Calculations on NiPd (P6̄m2) with PET-OMat-S (machine-learned potential) (remark: without LO-TO splitting) yield a maximum zone-center phonon frequency (no LO-TO splitting) of 245 cm⁻¹.
Calculations on Cu2ZnGeSe4 (I-4) with PET-OMat-S+D3(BJ) (machine-learned potential) yield a V/N of 21.6 Å³ per atom. Measurements on Cu2ZnGeSe4 (I-42m) find a volume of 21.73 Å³/atom (diffraction).